Computed values

1. SnAg2BeTe4 (I-42m): LAK (remark: doubtful: it includes the strain energy of another functional's geometry) E_f -0.19 eV/atom
2. AuK3S2 (R-3c): r2SCAN+D3(BJ)-ATM (remark: doubtful) reciprocal of the direction-averaged inverse hole effective mass 3.157 mₑ
3. K2CsI3 (P-3m1): GGA-PBEsol reciprocal of the direction-averaged inverse hole effective mass 1.147 mₑ, G_VRH 5.43 GPa, VRH-averaged elastic modulus E 14.04 GPa, elastic constant C11 17.92 GPa, elastic constant C12 6.26 GPa
4. Al2BP2As (I-4m2), uniaxial strain ∥ [100]: +2%: r²SCAN lowest zone-centre optic mode frequency (negative when imaginary) 107.9 cm⁻¹, average lattice thermal conductivity at 300 K 27.00 W/(m K), κ_L perpendicular to c at 300 K 31.47 W/(m K), mean phonon thermal conductivity κ_ph at 300 K, excluding phonon-isotope scattering 27.12 W/(m K)
5. strontium peroxide (C2/c), -0.75% (001) biaxial strain: PET-OMat-S (machine-learned potential) volume per atom 15.5 A^3/atom; vs experimental value: unstrained SrO2 (I4/mmm): volume = 13.76 Å³/atom (diffraction)
6. Cu2HgGeTe2SSe (Cm): DFT-LDA volume per atom 23.6 A^3/atom
7. GaBP2 (P-4m2), uniaxial strain ∥ [100]: +1.6%: DFT-LDA strain energy per atom 2.484 meV per atom, uniaxial stress σ (positive in tension) 3.245 GPa
8. CrSe2 (R-3m): rVV10 DOS within ~0.2 eV of E_F 0.720 states/eV per atom, mean carrier speed at the Fermi energy 2.840 10⁵ m/s, spin polarization near E_F 73.62 %, max. atomic spin moment m_s 2.503 μB
9. Hg3MgSe3Te (P3m1): AM05 bulk elastic modulus 47 GPa
10. CuMoTi2 (P4/mmm): GGA-PBEsol E_f -0.15 eV/atom
11. CdInNO (Pmc21): GGA-PBEsol (remark: without LO-TO splitting) top zone-centre optical mode 584 cm⁻¹
12. Mg2Hf3 (R-3m): r²SCAN lowest zone-centre optic mode frequency (negative when imaginary) 86.57 cm⁻¹
13. CaRu3B2 (P6/mmm): r²SCAN calculated density 7.713 g/cm³, avg. NN distance r_NN 2.302 angstrom, a-axis lattice constant 5.558 angstrom, lattice parameter c 2.937 angstrom, average distance from the Ru site to its 4 nearest neighbors 2.175 angstrom
14. SrPd2SnP (I4mm): HSE volume per atom 20.5 A^3/atom
15. In3Ni2RuMg3 (P-62m): GGA-PBEsol E_f -0.03 eV/atom
16. fcc gold, +3% (111) biaxial strain: DFT-LDA (remark: doubtful) strain energy per atom 13.27 meV per atom